DFT results

| Compound | Space group | Case | Theory | Result | experiment |
|---|---|---|---|---|---|
| Cd2 Hg1 S2 Se2 Zn1 | P3m1, no. 156 | superlattice, 3/3 stacking | PET-OMAD-S (machine-learned potential) | cell volume per atom 25.1 Å³ per atom | - |
| C4 Ge1 Pb2 Si1 | P3m1, no. 156 | superlattice, 2/2 stacking | PET-OMat-S (machine-learned potential) | formation energy 0.95 eV/atom | - |
| Heusler Ni2MnIn | - | - | GGA-PBEsol | N(E) within ~0.4 eV of EF 0.675 states/eV per atom; electron spin polarization in an energy window around EF -31.05 %; largest on-site spin moment 3.462 μB | ordered moment 3.7 μB (for Mn, 15 K, XMCD) |
| Bi1 Sb1 Se2 Te1 | - | 2D sheet, bilayer, 0° twist, Se atop Te | DFT-LDA | bilayer binding energy 0.326 J/m^2 | - |